With EAM (force field), we obtain for Pd2Ta3 (I4/mmm, no. 139) a Voigt–Reuss–Hill shear modulus of 50.52 GPa, a Young's modulus E in the Hill approximation of 138.0 GPa, an elastic tensor component C11 of 206.6 GPa, an elastic tensor component C12 of 155.9 GPa, an elastic tensor component C13 of 155.5 GPa and an elastic tensor component C33 of 196.5 GPa. Calculations on C4H8N2O2Se (P-1, no. 2) (under biaxial strain of -1% in the (010) plane) with r2SCAN+D3(BJ)-ATM yield a mean atomic volume of 9.6 A^3/atom. Calculations on InAgTeS (I2_12_12_1, no. 24) with PET-OMat-S+D3(BJ) (machine-learned potential) yield a mean atomic volume of 28.4 A^3/atom. With DFT (PBEsol), we obtain for PbBa2GeO6 (P4/mmm, no. 123) a mean atomic volume of 14.0 A^3/atom. With revM11, we obtain for Bi2Li2O2SSe (P4mm, no. 99) a computed E_gap of 6.76 eV. With DFT (r2SCAN), we obtain for CTGS (Ca3Ga3Si2TaO14) a mean atomic volume of 12.4 A^3/atom. When it is measured, the volume is 12.35 Å³/atom (diffraction). Calculations on WCu5 (P-62m) with DFT (PBEsol) yield a formation enthalpy of 0.26 eV/atom. With GW (G0W0 from PBE), we obtain for InF3 (R-3c, no. 167) (under biaxial strain of -3% in the (0001) plane) a computed smallest direct gap of 7.372 eV. Experiment gives unstrained InF3 (R-3c) a band gap of 8.2 eV. Calculations on In3AlGa2P3Sb3 (P31m) (on the lattice of In3AlGa2As3Sb3) with DFT (PBEsol) yield an elastic tensor component C44 of 23.60 GPa, a Poisson's ratio (Hill) of 0.234, a vL (polycrystal) of 4.217 km s⁻¹, a transverse elastic wave velocity in the polycrystal of 2.486 km s⁻¹ and a Debye temperature ΘD from the average sound velocity of 268.5 K. Calculations on ordered MoSSe0.5Te0.5 (P3m1, no. 156) (under biaxial strain of -3% in the (0001) plane) with r2SCAN+rVV10 yield a computed E_gap of 0.81 eV. With DFT (r2SCAN), we obtain for ordered Cd0.375Hg0.125Zn0.5Se (R3m, no. 160) (P = 1.5 GPa) a me* of 0.09 m_0. Calculations on TaPt4Al5 (P4/mmm) with PET-OMat-S (machine-learned potential) yield a formation enthalpy of -0.80 eV/atom. With optB86b-vdW, we obtain for ZrPbO3 (P4mm, no. 99) (at the lattice parameters of PbSnO3) a me* of 0.31 m_0. With HISS, we obtain for Ni2Pd2CoMn (P2/m, no. 10) (remark: doubtful: the cell isn't fully relaxed) a mean atomic volume of 13.8 A^3/atom. Calculations on C4H4TlI3N2 (P-1) (+1.5% uniaxial strain along [010], other dimensions held) with r2SCAN+D3(BJ) yield a computed E_gap of 2.17 eV. With DFT (r2SCAN), we obtain for SbAuF6 (Fm-3m, no. 225) a me* of 0.49 m_0. Calculations on FeWTa2 (P4/mmm, no. 123) (non-spin-polarized) with DFT (LDA) yield an average DOS within approximately ±0.4 eV of the Fermi level of 0.800 states/eV per atom and a ΔE relative to the FM-initialized calculation of 8.43 meV per Fe atom. Calculations on Ti2Si2MoC5 (P3m1) (P3m1 order with 25% unlike pairs) with revTPSS yield an average DOS within approximately ±0.4 eV of the Fermi level of 0.313 states/eV per atom. Calculations on La4As2SbBi (P2/m, no. 10) (uniaxial strain ε = -1.2% along [100]) with DFT (r2SCAN) yield a d_max from As to its first coordination shell of 3.139 Å and a mean strain normal to the load axis of 0.354 %. Calculations on ZnInI3 (C2/m, no. 12) with hybrid DFT (HSE06) yield a computed smallest direct gap of 3.390 eV. With DFT (r2SCAN), we obtain for Pb2H3Br (P-3m1, no. 164) a mean atomic volume of 17.9 A^3/atom. Calculations on ZnCs2I4 (P2_1/m, no. 11) (at the lattice parameters of Cs2CdI4) with hybrid DFT (HSE06) yield a computed smallest direct gap of 4.307 eV. Calculations on LiFeI4 (P2/m) (spins ferromagnetic) with MS1 yield a net spin moment of 0.83 μB per atom. With LDA+U, we obtain for UNaO3 (Pm-3m, no. 221) (remark: doubtful; without LO-TO splitting) a maximum zone-center phonon frequency (no LO-TO splitting) of 556 1/cm. With optB86b-vdW, we obtain for AlFe5Ti6 (Immm, no. 71) (remark: doubtful: it includes the strain energy of another functional's geometry) a formation enthalpy of -0.42 eV/atom. With optB86b-vdW, we obtain for Al2ZnLaGe (I4mm, no. 107) an average DOS within approximately ±0.2 eV of the Fermi level of 0.512 states/eV per atom. With DFT (r2SCAN), we obtain for HgInAsS (R3m) a Voigt–Reuss–Hill shear modulus of 22.20 GPa, a Young's modulus E in the Hill approximation of 58.88 GPa, an elastic tensor component C11 of 89.69 GPa, an elastic tensor component C12 of 39.32 GPa, an elastic tensor component C13 of 36.89 GPa and an elastic tensor component C33 of 103.6 GPa. Calculations on AuRu4Tb (F-43m, no. 216) with SevenNet-0 (machine-learned potential) (remark: without LO-TO splitting) yield a maximum zone-center phonon frequency (no LO-TO splitting) of 267 1/cm. Calculations on YLiBr4 (P2/m, no. 10) ([010] axis strained by +2%, remaining dimensions unchanged) with HSE06+D3 yield an average nearest-neighbor distance of 2.776 Å, a minimum first-shell distance around Y of 2.738 Å and a d_max from Y to its first coordination shell of 2.833 Å. Calculations on BiCu2In2Sb (P-4m2, no. 115) (P = 4 GPa) with hybrid DFT (HSE06) yield a computed E_gap of 0.00 eV. With MACE-MPA-0 (machine-learned potential), we obtain for AgNi3 (I4/mmm, no. 139) a formation enthalpy of 0.24 eV/atom. With SevenNet-0 (machine-learned potential), we obtain for Al2TaO4 (Imma, no. 74) a wavenumber of the lowest-lying optical phonon at the Brillouin zone centre (negative if imaginary) of -35.40 1/cm.